Calculated properties

Compound	Symmetry	Functional	Average volume per atom [Å3/atom]	experiment
Ca2Cu4GeSb3	P-4m2, tetragonal	r²SCAN	20.3	-
CoAu2(CN)8·8H2O	P-1, triclinic	r2SCAN+rVV10	11.7	volume 12.53 Å³/atom (293 K, diffraction)
CaCo2Si4O12	C2, monoclinic	r2SCAN+U	11.2	-
Pb4ZrSb3O13	R3m, rhombohedral	r²SCAN	14.5	-
Ti2O3F	Pmn21	r2SCAN+U	11.0	-
Sr5SiO4Br6	C2/c, monoclinic	r²SCAN	24.1	-
C7H5CuN5O3	P-1, triclinic	r2SCAN+rVV10	10.3	volume 11.12 Å³/atom (293 K, diffraction)
Sc2Ni4GaGe3	P-4m2, tetragonal	r²SCAN	14.7	-
LaMgPd	Pmma, orthorhombic	r²SCAN	24.5	-
PtAl4B	I4_1/amd, tetragonal	r²SCAN	15.1	-
CuMg2InS4	I-42m, tetragonal	r²SCAN	21.9	-
Ba5(O2)(PO4)3	P63/m	r²SCAN	15.9	-
La8IrCu2	C2/m, monoclinic	r²SCAN	32.3	-
Zr2Ta	Cm	r²SCAN	21.5	-
Cu3Ag	P4/nmm	r²SCAN	12.9	-
Sc2Zn3Al3	Amm2, orthorhombic	r²SCAN	16.6	-